First-principles data

formula & symmetry & system & experiment & method & result \\
\hline
CsRbH2S2 & #6 & - & - & HSE06 & lowest optical-branch frequency at the BZ center (negative for an imaginary mode) 30.88 cm-1 \\
NiSn & #194 & -0.75% strain applied along the [0001] axis & - & HSE06 & lowest optical-branch frequency at the BZ center (negative for an imaginary mode) 136.3 cm-1 \\
GaAl4PSb4 & #160 & under biaxial strain of +1% in the (0001) plane & - & PBEsol & lowest optical-branch frequency at the BZ center (negative for an imaginary mode) 35.98 cm-1 \\
Cd5S3Te2 & #119 & -2.25% strain applied along the [001] axis & - & HSE06 & lowest optical-branch frequency at the BZ center (negative for an imaginary mode) 31.04 cm-1 \\
NiAs-type ScTe & - & - & - & r2SCAN & lowest optical-branch frequency at the BZ center (negative for an imaginary mode) 119.4 cm-1 \\
Nb2Ag & Fmmm & on the lattice of Nb2Cu & - & PBEsol & lowest optical-branch frequency at the BZ center (negative for an imaginary mode) 108.5 cm-1 \\
K4Na2AsSb & #187 & - & - & SevenNet-l3i5 (machine-learned potential) & lowest optical-branch frequency at the BZ center (negative for an imaginary mode) 42.85 cm-1 \\
TaTi3Mo4 & #25 & - & - & PET-OMAD-S (machine-learned potential) & lowest optical-branch frequency at the BZ center (negative for an imaginary mode) 113.6 cm-1 \\
GeNb3C3Sn & #25 & - & - & r²SCAN+rVV10 & lowest optical-branch frequency at the BZ center (negative for an imaginary mode) 39.12 cm-1 \\
Cu3Ag & #187 & - & - & WC & lowest optical-branch frequency at the BZ center (negative for an imaginary mode) 62.28 cm-1 \\
antiperovskite Co3PdN & - & - & - & PET-OMat-S (machine-learned potential) & lowest optical-branch frequency at the BZ center (negative for an imaginary mode) 116.6 cm-1 \\
Ga3B2As5 & #160 & - & - & PBEsol & lowest optical-branch frequency at the BZ center (negative for an imaginary mode) 47.45 cm-1 \\
ReO3-type WO3 & - & under biaxial strain of +2.4% in the (111) plane & - & SevenNet-l3i5 (machine-learned potential) & lowest optical-branch frequency at the BZ center (negative for an imaginary mode) -154.9 cm-1 \\
InGa3N4 & Pmm2 & - & In0.25Ga0.75N (alloy, P63mc): thermal conductivity 2.8 W/(m K) (film, 608 nm, 295 K, time-domain thermoreflectance) & r2SCAN & lowest optical-branch frequency at the BZ center (negative for an imaginary mode) 113.5 cm-1; average lattice thermal conductivity at 300 K 84.44 W m-1 K-1; average lattice thermal conductivity of the isotopically pure crystal at 300 K 95.70 W m-1 K-1 \\
Sc2CF2 & P-3m1 & - & - & PBEsol & lowest optical-branch frequency at the BZ center (negative for an imaginary mode) 178.4 cm-1 \\
CdZn2WAs4 & #121 & - & - & MACE-MPA-0 (machine-learned potential) & lowest optical-branch frequency at the BZ center (negative for an imaginary mode) 37.48 cm-1 \\
Ta6CN5 & #187 & - & - & PET-OMat-S (machine-learned potential) & lowest optical-branch frequency at the BZ center (negative for an imaginary mode) 63.12 cm-1 \\
Pt3Rh & #221 & in the Mn3Rh lattice & - & PET-OMat-S (machine-learned potential) & lowest optical-branch frequency at the BZ center (negative for an imaginary mode) 178.6 cm-1 \\
Ga3PSb2 & P3m1 & +4.5% shear strain between [0001] and [11-20] & - & LDA & lowest optical-branch frequency at the BZ center (negative for an imaginary mode) 41.45 cm-1 \\
AgZn2InSe4 & #121 & under biaxial strain of -4.5% in the (001) plane & - & HSE06 & lowest optical-branch frequency at the BZ center (negative for an imaginary mode) 44.41 cm-1 \\
Zr2TiNb6 & #69 & - & - & PET-MAD-S 1.6 (machine-learned potential) & lowest optical-branch frequency at the BZ center (negative for an imaginary mode) 70.69 cm-1 \\
AsSeCl & #156 & under biaxial strain of -1.5% in the (0001) plane & - & rVV10 & lowest optical-branch frequency at the BZ center (negative for an imaginary mode) 103.5 cm-1 \\
BaMgNF & #129 & - & - & PET-MAD-S 1.6+D3(BJ) (machine-learned potential) & lowest optical-branch frequency at the BZ center (negative for an imaginary mode) 65.43 cm-1 \\
AgGeSiP3 & #8 & - & - & PBEsol & lowest optical-branch frequency at the BZ center (negative for an imaginary mode) 36.80 cm-1; average lattice thermal conductivity at 300 K 9.389 W m-1 K-1; average lattice thermal conductivity of the isotopically pure crystal at 300 K 9.568 W m-1 K-1 \\